Computed values

With r²SCAN+rVV10, we obtain for In2SrLi [P4/mmm] an average volume per atom of 27 Å³/atom.
Calculations on LiMg2Sn2 [R-3m] with r²SCAN yield an average volume per atom of 23 Å³/atom.
With r²SCAN, we obtain for ZnTiSi [P4/nmm] an average volume per atom of 15 Å³/atom.
Calculations on TlF [Pbcm] with r²SCAN+rVV10 yield an average volume per atom of 20 Å³/atom. In the lab, it shows a volume of 21.68 Å³/atom (diffraction).
With r²SCAN, we obtain for AgSb2 [Pa-3] an average volume per atom of 26 Å³/atom.
Calculations on TcNbTi4 [C2/m] with r²SCAN yield an average volume per atom of 17 Å³/atom.
With r²SCAN+rVV10, we obtain for Cs3SbSe4 [Cmc21] an average volume per atom of 40 Å³/atom.
With PBEsol, we obtain for VScSr2O6 [C2/m] an average volume per atom of 12 Å³/atom.
Calculations on PbNi3KS2 [R-3m] with r²SCAN yield an average volume per atom of 21 Å³/atom.
Calculations on 2H-SnS2 with r²SCAN+rVV10 yield an average volume per atom of 23 Å³/atom.
With HSE06, we obtain for CaTeO3 [Pnma] an average volume per atom of 15 Å³/atom. When CaTeO3 (P-1) is measured, the volume is 16.45 Å³/atom (275 K, diffraction).
Calculations on SnCsS3 [P-1] with r²SCAN+rVV10 yield an average volume per atom of 30 Å³/atom.
Calculations on Nb7Zr [P4/mmm] with r²SCAN yield an average volume per atom of 19 Å³/atom.
With r²SCAN, we obtain for double perovskite TaScCa2O6 an average volume per atom of 12 Å³/atom.
Calculations on Au3K2 [Immm] with r²SCAN+rVV10 yield an average volume per atom of 26 Å³/atom. As measured, it has a volume of 27.04 Å³/atom (diffraction).
Calculations on LiNaF2 [R3m] with r²SCAN+rVV10 yield an average volume per atom of 11 Å³/atom.
Calculations on LaPt2BeSi [I4mm] with r²SCAN yield an average volume per atom of 17 Å³/atom.
With r²SCAN, we obtain for LiMgH3 [R3] an average volume per atom of 10 Å³/atom.
With r²SCAN, we obtain for MoNbLu2C4 [R-3m] an average volume per atom of 12 Å³/atom.
With r²SCAN, we obtain for Ge3BO3N3 [P63/m] an average volume per atom of 12 Å³/atom.
With r²SCAN+rVV10, we obtain for Tl3Ca4H2 [I4/mmm] an average volume per atom of 23 Å³/atom.
With r²SCAN, we obtain for Ca3BC2 [P4/mmm] an average volume per atom of 18 Å³/atom.
With r²SCAN, we obtain for Pt4Zn3Ge5 [P-43m] an average volume per atom of 18 Å³/atom.
Calculations on BiTeI [C2/m] with r²SCAN+D4 yield an average volume per atom of 38 Å³/atom.